Crystal  Space group  System  Theory  Remark  Result  expt.
NdZn2Si2  I4/mmm  at 2 GPa  LDA  -  net magnetic moment 0.7 μB/atom  -
LuNaAsCl  -  sheet  PBE0@PBE  doubtful  ionization energy 5.8 eV  -
WTiNb2O8  Pm  +0.5% uniaxial strain along [001]  PBEsol  -  longest distance from W to its first shell of neighbours 2.047 Å; mean transverse strain -0.208 %  -
molybdenum(IV) oxide (MoO2)  P4_2/mnm, No. 136  using the PbO2 cell parameters  PBEsol  without LO-TO splitting  highest zone-center phonon frequency 376 cm-1  MoO2 (monoclinic, P21/c): highest zone-centre phonon 740 cm⁻¹ (film, Raman spectroscopy)
Ta2NbPSe10  Pmm2, No. 25  -  PBEsol  -  formation energy -0.2 eV/atom  -
molybdenum mononitride (MoN)  P6_3/mmc, No. 194  at 8 GPa  PBE  -  lattice constant a 2.837 Å; lattice constant c 11.35 Å; density 9.234 g/cm³; mean distance to the nearest neighbour 2.151 Å; shortest distance from Mo to its first shell of neighbours 2.136 Å; longest distance from Mo to its first shell of neighbours 2.198 Å  MoN (phase not stated) at ambient pressure: density 9180 kg/m³
Sn2C3Si3  P3m1, No. 156  -  PBEsol  -  density of states within about 0.2 eV of the Fermi level 0.308 states/eV per atom  -
hafnium titanium selenide Hf3TiSe8  C2/m, No. 12  sheared by +3% between the [100] and [010] axes  optB88-vdW  -  energy relative to the unstrained cell 0.802 meV/atom; shear stress 0.347 GPa  -
CdSnF6  R-3  +4.5% biaxial strain in the (0001) plane  PBE0  -  calculated band gap 6.6 eV  -
antiperovskite Ti3TlN  -  -  HSE06  doubtful: the step to a band edge, which was taken from another method's bands, may not hold here  calculated band gap 0.0 eV  -
iron nickel phosphide FeNiP  P-62m, No. 189  -  PBEsol  -  density of states within about 0.2 eV of the Fermi level 0.543 states/eV per atom; spin polarisation near the Fermi level -67.15 %; largest spin moment on one atom 1.283 μB  -
FeNi2  I4/mmm  -  PBEsol  -  formation energy 0.0 eV/atom  -
KAg2PS4  I-42m, No. 121  at 2 GPa  PBEsol+D3  -  volume 20 Å³/atom  KAg2PS4 (I-42m) at ambient pressure: volume 22.56 Å³/atom (diffraction)
plumbous oxide (PbO)  -  two-dimensional (2D) nanosheet, in-plane εxx = εyy = +1%  r2SCAN  -  energy relative to the unstrained cell 1.330 meV/atom; mean in-plane stress, positive in tension 0.625 N/m  -
TaMo4CN4  P-6m2, No. 187  -  PET-OMAD-S (machine-learned potential)  -  elastic constant C44 147.9 GPa  -
SnO2  P42/nmc  -  HSEsol  -  calculated smallest direct gap 2.554 eV  SnO2 (P42/mnm): band gap 3.7 eV (n-type)